Simulation summary

* SrB4O7 in Pmn21: MACE-MPA-0 (a learned potential that was trained on PBE), at its own relaxed structure and not DFT's energy of formation -2.6 eV/atom; vs experiment: formation enthalpy = -3332.6 kJ/mol (orthorhombic, 298 K)
* Na2W2O7 in Cmce: LDA electronic permittivity 3.39
* CsSmCdSe3 in Cmcm: revTPSS (remark: 4f levels left out) calculated band gap 2.2 eV; vs experiment: band gap = 2.47 eV (single crystal, (010) face)
* rock-salt NaBr in Fm-3m: OFR2 TO phonon at Γ 147 cm⁻¹; vs experiment: zone-centre TO phonon = 134 cm⁻¹ (infrared reflectivity oscillator fit)
* CsGdZnTe3 in Cmcm: r²SCAN lattice constant a 4.452 Å, lattice constant b 17.113 Å, lattice constant c 11.828 Å; vs experiment: a = 4.416, b = 16.715, c = 11.699 Å (153 K, X-ray diffraction, on the paper's own axes)
* rock-salt YbS in Fm-3m: AM05 volume 20 Å³/atom; vs experiment: volume = 22.87 Å³/atom (diffraction)
* D03 Fe3Ga: OFR2 net moment 1.6 μB/atom
* diamond-cubic Ge in Fd-3m: HSE06 isotropic shear modulus 56.1 GPa, isotropic Young's modulus 134 GPa, isotropic Poisson's ratio 0.195, elastic constant C11 128 GPa, elastic constant C12 45.5 GPa, elastic constant C13 45.5 GPa; vs experiment: shear modulus = 53 GPa, Young's modulus = 130 GPa, Poisson's ratio = 0.207 (isotropic average of measured elastic constants), C11 = 128.5 GPa (300 K), C12 = 48.3 GPa (single crystal, 300 K)